DFT results

TaW7 (space group Immm) was studied in r²SCAN, where its density of states N(E) averaged over approximately EF ± 0.2 eV equals 0.334 states/eV per atom, its shear modulus (VRH average) equals 150.3 GPa, its VRH Young's modulus equals 387.4 GPa, its ν_VRH equals 0.288, its longitudinal wave speed cL in a polycrystal equals 5.172 km/s and its speed of sound (shear waves, polycrystal) equals 2.820 km/s.
Within GGA-PBEsol, Rb₃RhO₄ (space group I4/mmm) (-3% uniaxial strain along [100], other dimensions held) is found to have a density of states N(E) averaged over approximately EF ± 0.2 eV of 0.525 states/eV per atom, a spin polarisation in the vicinity of the Fermi level of 98.84 %, a largest atomic spin magnetic moment of 0.903 μ_B, a strain energy Es of 5.380 meV atom⁻¹ and a uniaxial stress (tension positive) of -2.928 GPa.
TaPt2Pd (space group Pmmn) (-1.6% biaxial strain in the (001) plane) was studied in GGA-PBEsol, where its density of states N(E) averaged over approximately EF ± 0.2 eV equals 0.408 states/eV per atom, its strain energy Es equals 12.21 meV atom⁻¹ and its average in-plane normal stress (+ tensile, − compressive) equals -8.183 GPa.
Within OFR2, NaUO4 (space group R-3m) (+2.4% biaxial strain in the (0001) plane) is found to have a density of states N(E) averaged over approximately EF ± 0.2 eV of 0.447 states/eV per atom, a strain energy Es of 13.49 meV atom⁻¹ and an average in-plane normal stress (+ tensile, − compressive) of 6.601 GPa.
rock-salt indium phosphide (space group Fm3̄m) (+2.4% uniaxial strain along [110]) was studied in WC, where its density of states N(E) averaged over approximately EF ± 0.2 eV equals 0.554 states/eV per atom and its average Fermi velocity equals 7.212 10⁵ m/s.
TiNi₂Ga (space group P4/mmm) (+1.6% biaxial strain in the (001) plane) was studied in HSE, where its density of states N(E) averaged over approximately EF ± 0.2 eV equals 0.525 states/eV per atom and its average Fermi velocity equals 3.652 10⁵ m/s.
Within GGA-PBEsol, Fe2CoPd (space group I4/mmm) (on the lattice of Fe2CoNi) is found to have a density of states N(E) averaged over approximately EF ± 0.2 eV of 1.214 states/eV per atom, an average Fermi velocity of 2.764 10⁵ m/s, a spin polarisation in the vicinity of the Fermi level of 8.31 %, a largest atomic spin magnetic moment of 2.374 μ_B, a MCA energy (positive for easy-axis anisotropy) of 0.014 meV atom⁻¹ and a Ku of 0.205 MJ/m³.
Experimentally, unstrained Ni3Al (cubic Cu3Au type (L1_2), Pm-3m) has an ordered moment of 0.075 μB (for Ni, magnetisation). Within HSE, γ′-trinickel aluminide (space group Pm3̄m) (+1.6% uniaxial strain along [111]) is found to have a density of states N(E) averaged over approximately EF ± 0.2 eV of 0.214 states/eV per atom, a spin polarisation in the vicinity of the Fermi level of 18.65 % and a largest atomic spin magnetic moment of 0.562 μ_B.
MoGaOF₂ (space group P4/mmm) was studied in GGA-PBEsol, where its density of states N(E) averaged over approximately EF ± 0.2 eV equals 0.601 states/eV per atom and its spin polarisation in the vicinity of the Fermi level equals -15.26 %.
Within HSE, RhNiCu₃Al₅ (space group P4mm) (+2% biaxial strain in the (100) plane) is found to have a density of states N(E) averaged over approximately EF ± 0.2 eV of 0.210 states/eV per atom, a strain energy Es of 2.929 meV atom⁻¹ and an average in-plane normal stress (+ tensile, − compressive) of 2.452 GPa.
AlB2-type tantalum diboride (space group P6/mmm) (+1.2% shear strain between [0001] and [11-20]) was studied in r²SCAN-L, where its density of states N(E) averaged over approximately EF ± 0.2 eV equals 0.350 states/eV per atom, its average Fermi velocity equals 8.469 10⁵ m/s, its strain energy Es equals 0.895 meV atom⁻¹ and its stress in shear equals 2.538 GPa.
Ta₂Sn (space group P6₃/mmc) was studied in LDA, where its density of states N(E) averaged over approximately EF ± 0.2 eV equals 0.823 states/eV per atom.
Within HISS, Ti3Pd2PtIn3 (space group P-62m) is found to have a density of states N(E) averaged over approximately EF ± 0.2 eV of 0.238 states/eV per atom, a spin polarisation in the vicinity of the Fermi level of -54.88 % and a largest atomic spin magnetic moment of 1.041 μ_B.
Within revTPSS, Ta₂Ag₃ (space group I4/mmm) is found to have a density of states N(E) averaged over approximately EF ± 0.2 eV of 0.783 states/eV per atom.
HfMoWN₃ (space group Imm2) (at 2.5 GPa) was studied in SOGGA, where its density of states N(E) averaged over approximately EF ± 0.2 eV equals 0.536 states/eV per atom.
CdGeBi₂ (space group I4̄2d) was studied in LDA, where its density of states N(E) averaged over approximately EF ± 0.2 eV equals 0.118 states/eV per atom.
Hf2VS2Se4 (space group Cm) was studied in rev-vdW-DF2, where its density of states N(E) averaged over approximately EF ± 0.2 eV equals 0.484 states/eV per atom, its spin polarisation in the vicinity of the Fermi level equals 79.52 % and its largest atomic spin magnetic moment equals 1.171 μ_B.
W (space group Im-3m) (-1.5% uniaxial strain along [111]) was studied in HSE, where its density of states N(E) averaged over approximately EF ± 0.2 eV equals 0.281 states/eV per atom and its average Fermi velocity equals 10.31 10⁵ m/s.
Within r²SCAN, Ag2MnI6 (space group Fm-3m) is found to have a density of states N(E) averaged over approximately EF ± 0.2 eV of 0.381 states/eV per atom, a spin polarisation in the vicinity of the Fermi level of 26.72 % and a largest atomic spin magnetic moment of 3.648 μ_B.
CoPdPt (space group Imm2) was studied in MS0, where its density of states N(E) averaged over approximately EF ± 0.2 eV equals 0.767 states/eV per atom, its average Fermi velocity equals 4.069 10⁵ m/s, its spin polarisation in the vicinity of the Fermi level equals -40.06 % and its largest atomic spin magnetic moment equals 2.181 μ_B.
Within r²SCAN, Mn₂Fe₅Pd (space group Imm2) (remark: not the ground state) is found to have a density of states N(E) averaged over approximately EF ± 0.2 eV of 0.796 states/eV per atom, a spin polarisation in the vicinity of the Fermi level of -38.32 % and a largest atomic spin magnetic moment of 2.963 μ_B.
Within PBEsol+SOC, MgLaCu₂Sb₂ (space group P3̄m1) is found to have a density of states N(E) averaged over approximately EF ± 0.2 eV of 0.360 states/eV per atom.
Within TPSS, Na₂PdNiH₆ (space group P3̄m1) is found to have a density of states N(E) averaged over approximately EF ± 0.2 eV of 0.126 states/eV per atom.
MgLuPd₄In₂ (space group R3̄m) was studied in AM05, where its density of states N(E) averaged over approximately EF ± 0.2 eV equals 0.367 states/eV per atom.